Computed values

| Crystal | Space group | System | observed | Theory | Remark | Result |
|---|---|---|---|---|---|---|
| SnZn4SSe4 | C2/m | - | - | PET-OMat-S (machine-learned potential) | - | K0 41 GPa |
| hexagonal ZnSe | - | +2.4% biaxial strain in (10-10), no Poisson relaxation | unstrained ZnSe (zinc blende, F-43m): highest zone-centre phonon = 205 cm⁻¹ (powder, 300 K, Raman scattering) | Stillinger-Weber (force field) | without LO-TO splitting | highest phonon wavenumber at q = 0 (without LO–TO splitting) 324 1/cm |
| TaMoS4 | P-6m2 | -3.6% biaxial strain in (0001), no Poisson relaxation | - | optB88-vdW | - | density of electronic states g(E) within roughly 0.2 eV on either side of the Fermi level 0.391 states/eV per atom |
| ZrNb7 | P2/m | -1.5% biaxial strain in the (100) plane | - | GFN1-xTB (tight binding) | doubtful: it relaxed to a cell whose proportions differ from the given one's by over 8% | strain energy 3.357 meV/atom; mean in-plane stress (negative in compression) -2.330 GPa |
| TaNbC2 | C2/m | - | - | DFT-PBE | - | density of electronic states g(E) within roughly 0.4 eV on either side of the Fermi level 0.340 states/eV per atom |
| ordered AlP0.75As0.25 | Amm2 | - | - | GFN1-xTB (tight binding) | without LO-TO splitting | highest phonon wavenumber at q = 0 (without LO–TO splitting) 385 1/cm |
| Ga2BiAlO6 | Cm | - | - | SevenNet-0 (machine-learned potential) | - | formation energy from the elements -1.90 eV/atom |
| Mo4Se3Te5 | Pm | at 4 GPa | - | r²SCAN+D3(BJ) | - | a 6.100 Å; b-axis length 3.377 Å; c-axis length 12.90 Å; calculated density 7.879 g cm⁻³; average nearest-neighbor distance 2.624 Å; shortest Se–X distance (X in the first shell) 2.509 Å |
| WRu | P4/mmm | - | - | DFT-r2SCAN | - | mean atomic volume 14.8 Å3/atom |
| MgPd2Sn2 | P4/nmm | - | - | DFT-PBEsol | - | calculated band gap 0.00 eV |
| RbNa2NiF5 | P4/mbm | - | - | PBE+U | - | a 6.779 Å; c-axis length 5.912 Å |
| SbPO5 | C2/c | [010], [100] shear strain component = +1.2% | - | DFT (LDA) | - | hole effective mass mh* harmonically averaged over directions 2.614 m_e; strain energy 0.258 meV/atom; shear stress τ 0.562 GPa |
| ZnSnO3 | C2/m | under uniaxial strain of +4.5% in the [001] direction, other dimensions fixed | - | PET-OMat-S (machine-learned potential) | - | strain energy 13.34 meV/atom; stress along the uniaxial loading direction (positive for tension) 7.149 GPa |
| Mg2Cd4Se3Te3 | P3m1 | - | - | PET-OMAD-S (machine-learned potential) | - | K0 42 GPa |
| PbSiGe2 | P-4m2 | [100], [001] shear strain component = +3% | - | DFT-PBEsol | - | average nearest-neighbor distance 2.502 Å; shortest Ge–X distance (X in the first shell) 2.444 Å; maximum distance from Ge to its first-shell neighbors 2.690 Å |
| ordered WSe1.5Te0.5 | P-3m1 | - | - | PET-MAD-S 1.6+D3(BJ) (machine-learned potential) | - | formation energy from the elements -0.47 eV/atom |
| MnFeCo3Ni3 | P4mm | biaxially strained by +0.75% in the (001) plane | - | SevenNet-l3i5 (machine-learned potential) | - | strain energy 0.609 meV/atom; mean in-plane stress (negative in compression) 1.159 GPa |
| Ge4S2SeTe | Pm | uniaxially strained by -2% along [100] | - | rev-vdW-DF2 | - | maximum distance from Se to its first-shell neighbors 2.612 Å; average strain perpendicular to the loading direction 0.649 % |
| Cd2SSe | P3m1 | - | - | DFT-r2SCAN | - | calculated direct gap Eg,dir 1.163 eV |
| W3MoB8 | P3m1 | +3.38% shear strain between [11-20] and [1-100] | - | PET-OMat-S (machine-learned potential) | - | strain energy 7.331 meV/atom; shear stress τ 7.526 GPa |
| B2 RuSi | - | - | - | DFT-r2SCAN | - | K0 283 GPa |
| Sn6C5Ge | P31m | - | - | DFT-r2SCAN | - | hole effective mass mh* harmonically averaged over directions 0.151 m_e |
| HfZrN | Cmmm | biaxially strained by -0.8% in the (100) plane | - | r²SCAN+rVV10 | - | N(EF) 0.407 states/eV per atom |
| MnAuNiIn | P-43m | - | - | DFT-PBEsol | - | calculated density 11.44 g cm⁻³; average nearest-neighbor distance 2.610 Å; a 6.274 Å |
| Ir3Co7 | P3m1 | biaxially strained by +1% in the (0001) plane | - | DFT-PBEsol | - | a 2.626 Å; c-axis length 20.02 Å; calculated density 13.74 g cm⁻³; average nearest-neighbor distance 2.477 Å; shortest Co–X distance (X in the first shell) 2.421 Å; maximum distance from Co to its first-shell neighbors 2.626 Å |
| CrVO3 | R-3 | - | - | MACE-MPA-0 (machine-learned potential) | without LO-TO splitting | highest phonon wavenumber at q = 0 (without LO–TO splitting) 639 1/cm |
| Au2NiSn | F-43m | - | - | MACE-MPA-0 (machine-learned potential) | without LO-TO splitting | highest phonon wavenumber at q = 0 (without LO–TO splitting) 129 1/cm |
| GeSc2SeTe3 | - | atomically thin sheet, biaxially strained in plane by +1% | - | rev-vdW-DF2 | doubtful | valence band maximum below the vacuum level 4.89 eV |
| LuAgSn | P-62m | - | - | DFT-r2SCAN | - | density of electronic states g(E) within roughly 0.2 eV on either side of the Fermi level 0.130 states/eV per atom |
| ordered Ge0.625Si0.375 | P3m1 | uniaxially strained by -3.6% along [0001] | - | PET-OMat-S (machine-learned potential) | - | strain energy 13.96 meV/atom; stress along the uniaxial loading direction (positive for tension) -5.503 GPa |
| IrCuF8 | Imm2 | under uniaxial strain of -2.25% in the [100] direction, other dimensions fixed | - | DFT-PBEsol | - | maximum site-projected spin moment 1.221 μ_B; strain energy 3.333 meV/atom; stress along the uniaxial loading direction (positive for tension) -2.686 GPa |
| WO3 | Pm-3m | -2.4% uniaxial strain along [111] | - | MACE-MPA-0 (machine-learned potential) | - | strain energy 4.324 meV/atom; stress along the uniaxial loading direction (positive for tension) -3.861 GPa |